Simulation summary

Within PET-OMAD-S (machine-learned potential), Sc5CN4 in I4/m is found to have a formation energy per atom of -1.70 eV/atom.
Within PET-OMat-S (machine-learned potential), rhombohedral AgInSe$_{2}$ (silver indium diselenide) in R-3m, No. 166 is found to have a cell volume per atom of 23.0 Å³ per atom. As measured, AgInSe2 (I-42d) has a volume of 27.27 Å³/atom (diffraction).
Within N12, a neutral missing Pd atom in cubic PdTi$_{4}$S$_{8}$ in F-43m, No. 216 (52 atoms per supercell) is found to have a theoretical highest occupied to lowest unoccupied eigenvalue gap of 0.000 eV.
Within vdW-DF-cx, tetragonal Cu$_{4}$ZrYSi$_{4}$ in P4/mmm, No. 123 (remark: doubtful: it includes the strain energy of another functional's geometry) is found to have a formation energy per atom of -0.56 eV/atom.
Within PBEsol, tetragonal Sn$_{2}$NiPt in P4mm, No. 99 is found to have a cell volume per atom of 17.8 Å³ per atom.
Within PET-OMAD-S (machine-learned potential), rhombohedral Tl$_{2}$Pd$_{3}$S$_{2}$ in R-3m, No. 166 is found to have a bulk modulus B$_{0}$ of 64 GPa.
Within HSE06, a neutral Au antisite on the Mg site in triclinic AuMgF$_{5}$ in P-1, No. 2 (28 atoms per supercell) is found to have a theoretical largest E$_{g}$ near the Fermi energy of 2.340 eV, a theoretical highest occupied to lowest unoccupied eigenvalue gap of 2.340 eV, a total spin magnetic moment of the cell of 1 μB and a largest atomic spin magnetic moment of 0.696 μB.
Within r2SCAN, a neutral missing Ni atom (5-fold site) in tetragonal ordered Ni$_{2}$Ge$_{0.5}$Si$_{0.5}$ in P4mm, No. 99 (24 atoms per supercell) is found to have a maximum atomic displacement in the host lattice of 0.065 Å.
Within MS1, tetragonal Mo$_{2}$AlTaNb$_{4}$ in P4/mmm, No. 123 (remark: doubtful: it includes the strain energy of another functional's geometry) is found to have an enthalpy of mixing ΔH$_{mix}$ from the Fm-3m end members Nb$_{2}$AlMo and Nb$_{2}$TaMo of -29.54 meV/atom.
Within r2SCAN, Zn incorporated on the Pt sublattice (next to 3 Ga, 4 Pt and 4 Y) in trigonal GaInPt$_{4}$Y$_{2}$ in P-3m1, No. 164 (x_Zn = 25%) is found to have an a of 4.502 Å, a c-axis length of 8.936 Å, an avg. dopant–NN distance (11 neighbors) of 2.912 Å and a lattice volume change on a per-atom basis of 0.755 %.
Within LDA, a neutral missing O atom (site 2 of 8) in monoclinic ordered Mg$_{0.875}$Zn$_{0.125}$O in Cm, No. 8 (relative to the pure elements, supercell of 32 atoms) (remark: doubtful: it includes the strain energy of another functional's geometry) is found to have a defect formation energy of 6.05 eV.
trigonal InCuPd$_{2}$ in P3m1, No. 156 was studied in PBEsol, where its D(E) averaged from about 0.2 eV below to about 0.2 eV above E$_{F}$ equals 0.483 states/eV per atom, its ⟨v$_{F}$⟩ equals 5.401 10⁵ m/s, its Voigt–Reuss–Hill shear modulus equals 39.96 GPa, its aggregate Young's modulus Y (VRH) equals 109.4 GPa, its elastic constant C$_{11}$ equals 169.5 GPa and its elastic constant C$_{12}$ equals 116.5 GPa.